compound  symmetry  case  lab value  theory  V/N [Å^3/atom]
CuMnO6Te  Pnn2, no. 34  -  -  r2SCAN+U  10.9
Br2FeI4Th  C2/m, no. 12  -  -  r2SCAN+U  47.7
Cl6CrInK2  R-3m, no. 166  -  -  r2SCAN+U  30.0
Ag3BO3  R-3c, no. 167  -  volume = 13.59 Å³/atom (diffraction)  r2SCAN+rVV10  13.2
perovskite CoO3Sr  -  -  volume = 11.23 Å³/atom (diffraction)  DFT (PBE)  11.2
Nb4RuP  I422  -  -  r2SCAN meta-GGA  16.4
F6Li2RbY  C2/m, no. 12  -  -  r2SCAN meta-GGA  12.6
Cr2F6K  F222, no. 22  -  -  r2SCAN+U  17.1
EuAuSi  P63/mmc  -  -  r2SCAN meta-GGA  23.0
BaO4Te  I4_1/a, no. 88  -  BaO4Te (P21/c): volume = 16.71 Å³/atom (295 K, diffraction)  r2SCAN meta-GGA  17.0
C3MoTa2W  R3m, no. 160  nonmagnetic calculation  -  r2SCAN meta-GGA  11.7
rhombohedral perovskite Cl3CsGe  -  -  -  r2SCAN+rVV10  30.8
FeMn2O6  P-42_1m, no. 113  -  -  r2SCAN+U  9.5
ClF5Fe2  C2, no. 5  -  -  r2SCAN+U  13.5
Rb2LiGaF6  R-3m  -  volume = 14.17 Å³/atom (diffraction)  DFT (PBE)  14.9
C4Sc3Tc  Immm, no. 71  -  -  r2SCAN meta-GGA  11.6